Computed values

crystal & space group & case & method & remark & result & experimental value \\
\hline
TiReFe4 & No. 216 & - & vdW-DF2 & - & density of states within about 0.2 eV of the Fermi level 1.681 states/eV per atom; spin polarisation near the Fermi level 2.71 %; largest spin moment on one atom 1.399 μB & - \\
Fe6InSn & No. 123 & - & PBEsol & - & density of states within about 0.2 eV of the Fermi level 0.917 states/eV per atom; spin polarisation near the Fermi level -44.06 %; largest spin moment on one atom 2.510 μB; magnetocrystalline anisotropy (positive for an easy axis) 0.026 meV/atom; magnetocrystalline anisotropy per volume (positive for an easy axis) 0.318 MJ/m³; orbital moment of the most magnetic element 0.074 μB & - \\
NpCuPO & No. 129 & uniaxial strain ε = +1.6% along [001] & HSE06 & - & density of states within about 0.2 eV of the Fermi level 0.127 states/eV per atom; spin polarisation near the Fermi level 82.75 %; largest spin moment on one atom 2.670 μB & - \\
HfVMo2N4 & P3m1 & +1% biaxial strain in the (0001) plane & PBEsol & doubtful: the average over energy may be far from the value at the Fermi level itself, and can even change the other way & density of states within about 0.2 eV of the Fermi level 0.455 states/eV per atom & - \\
CdSnBi2 & Fm-3m & at 6 GPa & r2SCAN+SOC & - & density of states within about 0.2 eV of the Fermi level 0.575 states/eV per atom; mean Fermi velocity 7.728 10⁵ m/s & - \\
Mn3Ge & No. 194 & uniaxial strain ε = +0.8% along [1-100] & r2SCAN & - & density of states within about 0.2 eV of the Fermi level 0.785 states/eV per atom; spin polarisation near the Fermi level -21.78 %; largest spin moment on one atom 2.067 μB & unstrained Mn3Ge (hexagonal, P63/mmc): ordered moment 2 μB (for Mn, neutron diffraction) \\
Cu4AgAl & No. 12 & - & HSE06 & - & density of states within about 0.2 eV of the Fermi level 0.238 states/eV per atom & - \\
TiIrCuIn & No. 216 & - & WC & - & density of states within about 0.2 eV of the Fermi level 0.843 states/eV per atom; mean Fermi velocity 2.902 10⁵ m/s & - \\
inverse Heusler Fe2CoGe & - & -2% isotropic strain within the (110) plane & MS-B86bl & - & density of states within about 0.2 eV of the Fermi level 0.361 states/eV per atom; mean Fermi velocity 4.514 10⁵ m/s; spin polarisation near the Fermi level 57.95 %; largest spin moment on one atom 2.684 μB & - \\
LaGa2 & No. 191 & - & PBEsol & - & density of states within about 0.2 eV of the Fermi level 0.575 states/eV per atom; mean Fermi velocity 4.411 10⁵ m/s & - \\
trinickel tetrasulfide & No. 12 & using the Ni3Se4 cell parameters & LDA & - & density of states within about 0.2 eV of the Fermi level 0.639 states/eV per atom & - \\
VMnFe4 & No. 216 & using the VMoFe4 cell parameters & BEEF-vdW & doubtful & density of states within about 0.2 eV of the Fermi level 0.859 states/eV per atom; spin polarisation near the Fermi level -16.73 %; largest spin moment on one atom 3.440 μB & - \\
TiCo4Ir3 & No. 139 & at p = 9 GPa & mBEEF & doubtful: it relaxed to a cell whose proportions differ from the given one's by over 8% & density of states within about 0.2 eV of the Fermi level 0.684 states/eV per atom; spin polarisation near the Fermi level -36.93 %; largest spin moment on one atom 1.913 μB & - \\
C40 VSi2 & P6422 & - & r2SCAN & - & density of states within about 0.2 eV of the Fermi level 0.545 states/eV per atom; shear modulus (Hill average) 162.5 GPa; Young's modulus (Hill average) 378.9 GPa; elastic constant C11 399.5 GPa; elastic constant C12 57.06 GPa; elastic constant C13 80.06 GPa & shear modulus 142 GPa, Young's modulus 331 GPa, C11 357.8 GPa (experimental value quoted from Chu et al. 1996), C12 50.6 GPa (experimental value quoted from Chu et al. 1996), C13 68.1 GPa (experimental value quoted from Chu et al. 1996) \\
Ta7Ir & No. 200 & - & LDA & - & density of states within about 0.2 eV of the Fermi level 0.880 states/eV per atom & - \\
Nb2MoPt & No. 123 & - & HSE06 & - & density of states within about 0.2 eV of the Fermi level 0.680 states/eV per atom; mean Fermi velocity 5.198 10⁵ m/s & - \\